First-principles data

According to PBE+U, orthorhombic KNa$_2$MnO$_3$ [Pnma] has a calculated band gap on the k-point mesh, which may exceed the true gap (0 if below 0.1 eV) of 0.25 eV.
According to GGA-PBEsol, monoclinic Co$_3$PdNi$_4$ [C2/m] (P = 10 GPa) has an atomic volume of 10.5 Å³/atom.
According to rev-vdW-DF2, monoclinic TiMo$_3$Se$_6$Te$_2$ [Cm] has an atomic volume of 22.1 Å³/atom.
At the PET-OMat-S (machine-learned potential) level, rhombohedral Hg$_3$S$_2$Se [R3m] (with the lattice vectors of Cd$_3$S$_2$Se) shows a bulk modulus K of 55 GPa.
At the PBEsol+DMFT level, Ca2CrO4 [I4/mmm] shows a long-time d-shell moment in the paramagnet (maximum over sites) of 1.743 μB, a max. d-shell μ$_{inst}$ of 2.282 μB and a QP mass enhancement of 3.439.
At the PBEsol+SOC level, hexagonal UPt$_2$Sn [P6$_3$/mmc] (remark: doubtful) shows a net magnetic moment μ of 0.17 μB per atom.
According to r2SCAN+rVV10, orthorhombic C$_5$H$_{12}$Cl$_2$N$_2$Pd [P2$_1$2$_1$2$_1$] (P = 1.5 GPa) has a distance from chlorine to the furthest atom in its first coordination sphere of 2.792 Å and a dilatation ΔV/V of -7.398 %.
At the r²SCAN level, tetragonal Ti$_2$Fe$_2$Rh$_2$GaAl [P$\bar{4}$m2] shows a calculated minimum direct band gap of 0.229 eV.
According to HSE06, tetragonal TiNi$_4$Zn$_2$Ge [P4/mmm] (P4/mmm ordered phase, 33% dissimilar pairs) (remark: doubtful: it includes the strain energy of another functional's geometry) has an energy per atom referenced to the P4/mmm-ordered phase with 100% unlike pairs of -54.63 meV atom⁻¹.
According to r2SCAN+rVV10, tetragonal CoGeOS [P4/nmm] has a lattice constant a of 3.298 Å, a c-axis lattice parameter of 12.37 Å, a density ρ of 4.434 g/cm³ and an average nearest-neighbor distance ⟨d$_{NN}$⟩ of 2.045 Å.
According to r2SCAN-L, rhombohedral Ga$_3$Al$_4$P$_6$As [R3m] ((0001) in-plane biaxial strain of +2.4%) has a calculated minimum direct band gap of 1.530 eV.
Experiment gives CH4N2S (Pnma) a = 7.657, b = 8.588, c = 5.485 Å (diffraction, on the paper's own axes). At the HSE06+D3 level, thiourea (CH$_4$N$_2$S) [Pnma] (P = 2 GPa) shows a lattice constant a of 6.996 Å, a b-axis length of 8.194 Å, a c-axis lattice parameter of 5.295 Å, a density ρ of 1.665 g/cm³, an average nearest-neighbor distance ⟨d$_{NN}$⟩ of 1.138 Å and a minimum first-shell coordination distance d$_{min}$ of C of 1.326 Å.
According to SevenNet-0 (machine-learned potential), monoclinic Cu$_8$Sn$_3$ [C2/m] has a bulk modulus K of 110 GPa.
According to HSE12s, triclinic C$_{12}$H$_{12}$Sb$_2$S$_2$ [P$\bar{1}$] (P = 3 GPa) has a calculated bandgap energy of 1.58 eV.
At the GGA-PBEsol level, Cu3K2RbAs2 [R-3m] (remark: without LO-TO splitting) shows a top zone-centre optical mode of 294 cm-1.
According to GGA-PBEsol, tetragonal NiCuZn$_2$Se$_4$ [I$\bar{4}$2m] has an atomic volume of 20.6 Å³/atom.